Calculated properties

Calculations on InN₂Sc (Pmn2₁, #31) with MACE-MPA-0 (machine-learned potential) yield a ΔH_f of -0.8 eV/atom.
With SevenNet-0 (machine-learned potential), we obtain for Ag₅AuSn₂ (Amm2, #38) a volume of 20 A^3/atom.
With LDA, we obtain for CoNi₄Pt₂Ru (Pmmm, #47) a spin polarisation of the electronic states near the Fermi level of -27.19 % and a largest local spin magnetic moment μ_spin of 1.529 μB.
Calculations on ScTaO4 (I-4m2) (+1.5% uniaxial strain along [100]) with PBEsol yield a calculated VBM–CBM gap of 2.6 eV.
With PBEsol, we obtain for corundum-type In₂O₃ (R-3c, #167) (+1.5% biaxial strain in the (0001) plane) an out-of-plane strain ε_⊥ for the (0001) orientation of -1.587 %.
With PBE, we obtain for MgO₂Zn (P4/mmm, #123) (remark: doubtful: it includes the strain energy of another functional's geometry) an energy relative to the R-3m ordering of -7.224 meV per atom.
Calculations on orthorhombic GeS (Pnma) (-1% uniaxial strain along [001]) with LDA yield a volume of 19 A^3/atom. As measured, unstrained GeS (Pnma) has a volume of 20.48 Å³/atom (diffraction).
Calculations on IrAl3 (R-3m) (-0.8% uniaxial strain along [1-100]) with LAK yield an electronic DOS in a window of about ±0.2 eV centered on the Fermi energy of 0.355 states/eV per atom.
Calculations on MoRe₃ (P-6m2, #187) with LDA (remark: doubtful: it includes the strain energy of another functional's geometry) yield a relative energy vs. the Pmm2 polymorph of -5.56 meV per atom.
With r2SCAN, we obtain for Ge₂Ir₂NiSi (P3m1, #156) (remark: doubtful: it includes the strain energy of another functional's geometry) a ΔH_f of -0.1 eV/atom.
Calculations on Co₃Eu₄Ga₁₆ (P4/mmm, #123) with PBE+U yield a volume of 19 A^3/atom.
Calculations on MoS₄W (R3m, #160) (+2.4% biaxial strain in the (0001) plane) with GFN1-xTB (tight binding) yield a harmonic mean of the directional hole effective masses of 0.590 m₀, a total energy per atom referenced to zero strain of 12.60 meV per atom and a direction-averaged in-plane stress σ_ip (positive for tension) of 4.753 GPa.
Calculations on Nb₃Zn (Pmm2, #25) with SevenNet-l3i5 (machine-learned potential) yield a volume of 18 A^3/atom.
Calculations on BN (Fmm2, #42) (-3% uniaxial strain along [010]) with GFN1-xTB (tight binding) yield a lowest optical-branch frequency at the BZ center (negative for an imaginary mode) of 633.3 cm⁻¹.
With rigid-ion Morse (force field), we obtain for Mg₅O₆Zn (Cmmm, #65) (at 5 GPa) a volume of 9 A^3/atom.
With PET-OMat-S (machine-learned potential), we obtain for LiO₆RbTa₂ (Fm-3m, #225) (at 2.5 GPa) a speed of sound (longitudinal, polycrystalline) of 7.087 km s⁻¹, a v_t (polycrystal) of 4.086 km s⁻¹ and a θ_D from elastic constants of 577.7 K.
Calculations on CaClNSr (R3m, #160) (+1.2% biaxial strain in the (0001) plane) with r2SCAN yield an orientationally averaged electronic relative permittivity ε_r,∞ of 4.273.
Calculations on a sheet of ScSnSbS4 with PBEsol yield an average in-plane Young's modulus of the sheet of 94.11 N/m.
Calculations on Se5S (P1) (-1% uniaxial strain along [001]) with r2SCAN+D3(BJ) yield a total energy per atom referenced to zero strain of 0.226 meV per atom and a uniaxial stress σ (positive in tension) of -0.244 GPa.
Calculations on a 2D form of BrINbO (+0.75% biaxial strain in its plane) with PBEsol yield a m_e* of 0.61 m₀.
Calculations on Co₂Ga₁₀HfSr (Pmmm, #47) with MACE-MPA-0 (machine-learned potential) yield a ΔH_f of -0.3 eV/atom.
Calculations on cristobalite-type BAsO4 (I-4) (+0.75% biaxial strain in the (110) plane) with PBEsol yield a volume of 12 A^3/atom. In the lab, unstrained BAsO4 (I-4) shows a volume of 11.26 Å³/atom (diffraction).
Calculations on Al₂LaO₆Y (R32, #155) with GW (G₀W₀@PBE) yield a calculated minimum vertical band gap of 6.886 eV.
With r2SCAN+rVV10, we obtain for a 2D form of MoSSe (remark: doubtful) an ionization energy of 6.2 eV.
With LDA, we obtain for Ti3Sn (Pm-3m) a calculated VBM–CBM gap of 0.0 eV.
With PET-OMat-S (machine-learned potential), we obtain for orthorhombic GeMgN₂ a volume of 12 A^3/atom.
With PET-MAD-S 1.6 (machine-learned potential), we obtain for HfN₃TiZr (P3m1, #156) a C44 of 177.6 GPa, a ν_VRH of 0.239, a speed of sound (longitudinal, polycrystalline) of 6.770 km s⁻¹, a v_t (polycrystal) of 3.967 km s⁻¹ and a θ_D from elastic constants of 586.3 K.
Calculations on C₂MnV (P-6m2, #187) with PBE (remark: doubtful) yield a ⟨v_F⟩ of 2.399 10⁵ m/s.
With HSE06, we obtain for ilmenite NaSbO3 (R-3) (+1% biaxial strain in the (0001) plane, other dimensions held) a calculated minimum vertical band gap of 4.488 eV. Experiment gives unstrained NaSbO3 (ilmenite, R-3) a band gap of 3.6 eV.
With LDA, we obtain for MgO (P6₃/mmc, #194) a calculated minimum vertical band gap of 2.739 eV. In experiments on MgO (Fm-3m), the band gap is 7.77 eV (reflectance).
With MACE-MPA-0 (machine-learned potential), we obtain for N₃Ru₂Zr (I4/mmm, #139) a ΔH_f of -0.2 eV/atom.
Calculations on InTe (P-6m2, #187) with PBE+D3(BJ) yield a volume of 35 A^3/atom. As measured, InTe (Fm-3m) has a volume of 29.22 Å³/atom (diffraction).